Computed values

Task: estimate the PBE result for tetragonal Co<sub>3</sub>Fe<sub>2</sub>Ni<sub>5</sub> intermetallic [P4/mmm, #123].
Answer: volume 11.3 Å³ per atom

Task: estimate the LDA result for tetragonal sodium tin sulfide (Na<sub>4</sub>SnS<sub>4</sub>) [P-42<sub>1</sub>c, #114].
Answer: volume 22.3 Å³ per atom

Task: estimate the PBEsol result for cubic Ti<sub>4</sub>CN<sub>3</sub> [Pm-3m, #221] (uniaxial [110] strain of -1%).
Answer: volume 9.4 Å³ per atom

Q: What does PBE give for monoclinic Ni<sub>4</sub>GeSi<sub>3</sub> [Pm, #6] (+2% (001) biaxial strain)?
A: The volume is 12.9 Å³ per atom.

Q: What does CHGNet 0.3.0 (machine-learned potential) give for rhombohedral manganese cobalt sulfide (MnCoS<sub>2</sub>) [R-3m, #166] (uniaxial [0001] strain of +2%)?
A: The volume is 14.2 Å³ per atom.

Task: estimate the PET-MAD-S 1.6+D3(BJ) (machine-learned potential) result for cubic cesium iodide (CsI) [Fm-3m, #225] (+2% (111) biaxial strain).
Answer: volume 57.4 Å³ per atom
As measured, unstrained CsI (Pm-3m) has a volume of 47.62 Å³/atom (diffraction).

Task: estimate the PBEsol result for InSbPAs [Pmm2] (-1.5% biaxial strain in the (010) plane).
Answer: volume 21.9 Å³ per atom

Q: What does SCAN give for strontiofluorite (SrF<sub>2</sub>)?
A: The volume is 16.1 Å³ per atom.
When it is measured, the volume is 15.54 Å³/atom (diffraction).